Simulation summary

ordered PtGe0.5Si0.5 in Pmn21 / r²SCAN / magnetic moment per atom 0.00 μB/atom
CuZrO3 (copper zirconate) in P21 / r²SCAN / ρ 6.01 g/cm3 / energy relative to competing phases 66 meV/atom / cohesion energy 6.11 eV per atom
GaSn3As5 in R3m / r²SCAN+rVV10 / ρ 5.73 g/cm3 / energy relative to competing phases 43 meV/atom / cohesion energy 3.31 eV per atom / electronic DOS g(EF) 0.11 per eV per atom
ScCr2Nb3N6 in P63/mcm / r²SCAN / shear modulus 203.5 GPa / Young's modulus E 496 GPa
Mg4Mn3Ga3 in Pmma / r²SCAN / ΔHf -0.18 eV per atom
La2PdIrO6 in Ima2 / r²SCAN / ρ 7.87 g/cm3 / energy relative to competing phases 120 meV/atom / cohesion energy 5.80 eV per atom / electronic DOS g(EF) 0.18 per eV per atom
NbV2Pd9 in I4/mmm / r²SCAN / largest atomic magnetic moment 1.70 Bohr magnetons / μ_0M_s 0.00 T / spin polarization ratio at the Fermi energy (absolute value) 0.00 % / energy gain of the FM state over the most stable alternative spin configuration -72 meV per magnetic atom
In9B in C2/m / r²SCAN / cell volume per atom 24.3 Å³/atom
ScMgCrH6 in F-43m / r²SCAN / largest atomic magnetic moment 0.71 Bohr magnetons / μ_0M_s 0.17 T / spin polarization ratio at the Fermi energy (absolute value) 100 % / energy gain of the FM state over the most stable alternative spin configuration 17 meV per magnetic atom
InCr2BS6 in P21/c / r²SCAN+rVV10 / cell volume per atom 17.7 Å³/atom
WMnCo2 in Fm-3m / r²SCAN / ΔHf -0.07 eV per atom
VNiSi in P-62m / r²SCAN / bulk modulus B0 187 GPa
LaAl3Te6 in C2/c / r²SCAN+rVV10 / cell volume per atom 33.1 Å³/atom
Cu2TiAl in Fm-3m / r²SCAN / bulk modulus B0 150 GPa
Mg2Al4ZrSiN8 in Pm / r²SCAN / ρ 3.72 g/cm3 / energy relative to competing phases 59 meV/atom / cohesion energy 5.65 eV per atom
PdSeO3 in P21/m / HSE / calculated band gap 2.84 eV; vs experimental value: PdSeO3 (P21/m): optical gap = 2.71 eV (nanostructure, 2 layers, UV-vis absorption)